Computed values

| crystal | space group | system | theory | remark | result | experimental value |
|---|---|---|---|---|---|---|
| 6H-SiC | P63mc | started as P63mc (form 2) | PW91 | doubtful: it includes the strain energy of another functional's geometry | formation energy from the elements -0.26 eV atom⁻¹ | formation enthalpy -65.2 kJ/mol (6H, 298 K) |
| orthorhombic Ta₂O₅ | #59 | - | PBE0@PBE | - | calculated min. direct gap 5.353 eV | Ta2O5 (Amm2): band gap 4.0 eV (powder, diffuse reflectance) |
| tetragonal BaSrHf₂O₆ | #123 | fixed BaSrTi₂O₆ cell | DFT (PBE) | doubtful | hole effective mass (harmonic mean over directions) 1.100 m₀ | - |
| hexagonal MoB₂ | #194 | - | MACE-MPA-0 (machine-learned potential) | - | B_0 196 GPa | MoB2 (R-3m): bulk modulus 296 GPa (powder, synchrotron XRD in diamond anvil cell) |
| hexagonal LuZn₃PAs₂ | #187 | uniaxial strain ε = +1% along [0001] | DFT-LDA | - | calculated min. direct gap 0.717 eV | - |
| cubic KAl₂Ga | #216 | - | DFT (PBEsol) | - | lowest zone-center optical phonon frequency (negative if imaginary) 106.8 cm-1 | - |
| orthorhombic Li₂PbO₂ | #19 | - | DFT (PBEsol) | without LO-TO splitting | top zone-centre optical mode 576 cm-1 | - |
| Sr2VTeO6 | R-3m | - | PBE+U | - | V/N 14.1 Å³ per atom | - |
| orthorhombic LiPt₄Au₂Cd | #47 | - | rSCAN | doubtful: it includes the strain energy of another functional's geometry | formation energy from the elements -0.18 eV atom⁻¹ | - |
| monoclinic PdNiGe₂ | #11 | - | DFT (PBE) | - | minimum distance from Ni to its nearest neighbors 2.358 Å; maximum first-shell Ni–neighbour separation r_max 2.937 Å | - |
| ZnHgCl4 | P-4m2 | - | PET-OMat-S+D3(BJ) (machine-learned potential) | - | V/N 26.5 Å³ per atom | - |
| tetragonal K₄Na₂Ni₂O₅ | #136 | - | PBE+U | - | unit-cell edge length a 6.590 Å; unit-cell parameter c 10.83 Å | - |
| hexagonal Li₂CSe₃ | #193 | - | MACE-MPA-0 (machine-learned potential) | doubtful: it relaxed to a cell whose proportions differ from the given one's by over 8% | formation energy from the elements -0.35 eV atom⁻¹ | - |
| CdFe2O4 | I41/amd | - | HSE06 hybrid DFT | - | magnetization M 0.00 μB per atom | - |
| w-BN | - | (112̄0) biaxial strain, ε = +2% | HSE06@PBE | - | calculated band-gap energy 6.51 eV | unstrained BN (hexagonal, P63/mmc): band gap 5.8 eV (298 K) |
| monoclinic Lu₄ZrO₄Se₄ | #12 | - | DFT (PBEsol) | - | hole effective mass (harmonic mean over directions) 0.421 m₀ | - |
| trigonal Ge₂Ga₂Te₅ | #164 | (0001) biaxial strain, ε = -2% | rev-vdW-DF2 | - | V/N 26.6 Å³ per atom | - |
| orthorhombic InGaAs₂ | #31 | - | LAK | - | hole effective mass (harmonic mean over directions) 0.125 m₀ | - |
| tetragonal BaScFe₂O₅ | #129 | - | PBE+U | - | magnetization M 0.00 μB per atom | - |
| tetragonal WMoO₆ | #99 | - | PBE+U | - | calculated band-gap energy 0.16 eV | - |
| orthorhombic TiNbGe₂ | #38 | (100) biaxial strain, ε = +1.5% | r2SCAN+SOC | doubtful: it includes the strain energy of another functional's geometry | E(ε) − E(0) -1.506 meV/atom | - |
| baddeleyite-type TiO₂ | - | - | GW (G0W0@PBEsol) | - | calculated band-gap energy 3.67 eV | TiO2 (phase not stated): band gap 3.0 eV (298 K) |
| cubic HfTi₃C₄ | #215 | - | PET-OMAD-S (machine-learned potential) | without LO-TO splitting | top zone-centre optical mode 681 cm-1 | - |
| Co | Fm-3m | spins alternating (001) planes | DFT (PBEsol) | - | volumetric mass density 9.947 g/cm3; ⟨d_NN⟩ 2.405 Å | Co (fcc, Fm-3m): density 8.8 g/cm³ (298 K) |
| Ga | Cmce | - | SevenNet-0 (machine-learned potential) | doubtful: it relaxed to a cell whose proportions differ from the given one's by over 8% | V/N 20.3 Å³ per atom | volume 19.47 Å³/atom (diffraction) |
| rhombohedral Ti₂TaNbN₄ | #160 | - | DFT-LDA | - | DOS within ~0.2 eV of E_F 0.429 states/eV per atom | - |
| rhombohedral AgAlSSe | #160 | - | DFT (PBE) | doubtful | shear modulus (VRH average) 13.42 GPa; Hill-averaged Young's modulus 36.81 GPa; C11 70.48 GPa; C12 43.75 GPa; C13 32.16 GPa; C33 71.76 GPa | - |
| trigonal Sr₂CaO₃ | #164 | (0001) biaxial strain, ε = -1.2% | DFT (PBE) | - | lowest zone-center optical phonon frequency (negative if imaginary) 95.55 cm-1; average ε_∞ 3.823; orientationally averaged refractive index in the long-wavelength limit 1.955; n_e − n_o 0.011 | - |
| cubic LaAlO₃ | #221 | (111) biaxial strain, ε = -1.2% | GW (G0W0@PBE) | - | calculated band-gap energy 4.83 eV | unstrained LaAlO3 (perovskite, R-3c): band gap 5.6 eV |
| hexagonal NaNbS₂ | #194 | (101̄0) biaxial strain, ε = -2.4% | PET-MAD-S 1.6 (machine-learned potential) | without LO-TO splitting | top zone-centre optical mode 419 cm-1 | - |
| Ag2Cd | I4/mmm | +1.5% biaxial strain in the (001) plane, other dimensions held | DFT (PBEsol) | without LO-TO splitting | top zone-centre optical mode 128 cm-1 | - |
| rhombohedral Zn₃GeO₄ | #160 | - | rev-vdW-DF2 | doubtful: the gap is so narrow that the bands may be inverted | electron effective mass m* 0.16 m₀ | - |